Calculated properties

Co₃GeMoSi₃ (R3), pressurized to 2 GPa by LAK (remark: doubtful: the average over energy may be far from the value at the Fermi level itself, and can even change the other way) -> near-Fermi-level density of states (DOS, window half-width ≈ 0.2 eV) 0.682 states/eV per atom
Ba₂Cl₂CoO₆Se₂ (Pnnm), uniaxial strain ∥ [010]: -1% by PBEsol -> mean atomic volume 17.3 Å^3/atom; vs experiment: unstrained Ba2Cl2CoO6Se2 (Pnnm): volume = 17.72 Å³/atom (293 K, diffraction)
Cu₂O₈SSe (Amm2) by PBEsol -> d_max from Se to its first coordination shell 1.694 Å
CGeSiSn (Pmn2₁) by MACE-MPA-0 (machine-learned potential) -> formation enthalpy 0.19 eV atom⁻¹
cubic pyrochlore Nb₂O₇Pb₂, -1.6% biaxial strain parallel to (001) by PBE -> mean atomic volume 14.1 Å^3/atom
wurtzite SZn, -1.2% biaxial strain parallel to (112̄0) by PBE+D3 -> strain energy 2.346 meV per atom, mean in-plane stress (negative in compression) -1.500 GPa
AlB3N4 (Imm2) by PET-OMat-S (machine-learned potential) (remark: doubtful: it includes the strain energy of another functional's geometry) -> formation enthalpy -0.88 eV atom⁻¹
GeSiO4 (Cmmm), -1.2% uniaxial strain along [100] by PBE -> strain energy 1.981 meV per atom, uniaxial stress (+ tensile, − compressive) -5.562 GPa
Al₃CuPtTi (Amm2), pressurized to 3 GPa by r2SCAN -> near-Fermi-level density of states (DOS, window half-width ≈ 0.2 eV) 0.419 states/eV per atom
tetragonal HfO₂ by PBE -> calculated density 10.38 g/cc, avg. NN distance rNN 2.064 Å, a-axis length 3.589 Å, lattice parameter c 5.229 Å, shortest interatomic distance involving Hf 2.064 Å; vs experiment: HfO2 (tetragonal, P42/nmc): density = 10010 kg/m³
Ge (Ia3̄), (110)-plane biaxial strain: +3%, cell clamped out of plane by PBE -> near-Fermi-level density of states (DOS, window half-width ≈ 0.2 eV) 0.220 states/eV per atom, strain energy 15.90 meV per atom, mean in-plane stress (negative in compression) 3.525 GPa
K₆NbPSe₈ (R3) by PET-MAD-S 1.6 (machine-learned potential) -> Voigt–Reuss–Hill shear modulus 4.89 GPa, Hill Young's modulus EH 13.38 GPa, elastic stiffness coefficient c11 22.62 GPa, elastic stiffness coefficient c12 17.68 GPa, elastic stiffness coefficient c13 11.18 GPa, elastic stiffness coefficient c33 27.82 GPa
SnSe2, sheet by optB88-vdW (remark: without LO-TO splitting) -> highest optical phonon frequency at Γ 249 cm-1
BaO₆SnSrZr (P4/nmm) by PBEsol -> mean atomic volume 14.0 Å^3/atom
wurtzite CdTe by Stillinger-Weber (force field) -> lowest zone-center optical phonon frequency (negative if imaginary) 53.41 cm-1
C₆Ta₅Zr (C2/m) by PW91 -> mean atomic volume 11.5 Å^3/atom
cubic BaO₃Zr (Pm3̄m) by PBEsol (remark: without LO-TO splitting) -> highest optical phonon frequency at Γ 500 cm-1; vs experiment: highest zone-centre phonon = 516 cm⁻¹ (cubic perovskite, single crystal, infrared reflectivity with Kramers-Kronig analysis)
In3Ga (Cmmm) by PBEsol -> near-Fermi-level density of states (DOS, window half-width ≈ 0.2 eV) 0.436 states/eV per atom, Voigt–Reuss–Hill shear modulus 4.71 GPa, Hill Young's modulus EH 13.66 GPa
Fe2NiB3 (Cmcm) by r2SCAN (remark: doubtful: it includes the strain energy of another functional's geometry) -> formation enthalpy -0.23 eV atom⁻¹
C₃Nb₂Ta (P3̄m1), uniaxial strain ∥ [0001]: +3.6% by PET-MAD-S 1.6 (machine-learned potential) -> mean atomic volume 11.4 Å^3/atom
InLa₂O₆Sc (P2₁/c) by PBEsol -> hole conductivity effective mass (directional harmonic mean) 1.154 m₀
CaMg4Y (P-6m2), +0.8% biaxial strain in the (0001) plane by PBE -> theoretical energy gap 0.00 eV
CoO₇Sr₃Ta (Aea2) by r2SCAN -> theoretical E_CBM − E_VBM over the mesh k-points only (may exceed the true Eg, taken as 0 if below 0.1 eV) 0.82 eV
Si₇Sn (P4̄m2), lattice parameters set to GeSi₇ values by PET-OMat-S (machine-learned potential) -> incompressibility 100 GPa
Au2Na (Fd-3m) by revPBE -> near-Fermi-level density of states (DOS, window half-width ≈ 0.2 eV) 0.262 states/eV per atom
SSeV, ultrathin sheet, +1% in-plane biaxial strain by BLYP (remark: without LO-TO splitting) -> highest optical phonon frequency at Γ 366 cm-1
AlGaSb₂ (C2/m), -2% biaxial strain parallel to (001) by PBE -> mean atomic volume 23.2 Å^3/atom
ScBP2 (P-3m1), at 7.5 GPa by r2SCAN -> volumetric strain -5.935 %
Co2Cu (P-3m1) by PBE -> magnetization M 1.04 Bohr magnetons per atom
Al₂Ge₂LaRb (Pmm2) by PBEsol -> formation enthalpy -0.30 eV atom⁻¹
Pd (Fm-3m) by AM05 -> near-Fermi-level density of states (DOS, window half-width ≈ 0.2 eV) 2.133 states/eV per atom, average vF 2.971 10⁵ m/s, Voigt–Reuss–Hill shear modulus 53.05 GPa, Hill Young's modulus EH 146.5 GPa, elastic stiffness coefficient c11 244.6 GPa, elastic stiffness coefficient c12 184.2 GPa; vs experiment: shear modulus = 43 GPa (polycrystal), Young's modulus = 121 GPa, C11 = 222.13 GPa (single crystal, 293 K, ultrasonic), C12 = 176.1 GPa (0 K, adiabatic)
trirutile O₆Ta₂Zn by PBEsol -> hole conductivity effective mass (directional harmonic mean) 1.870 m₀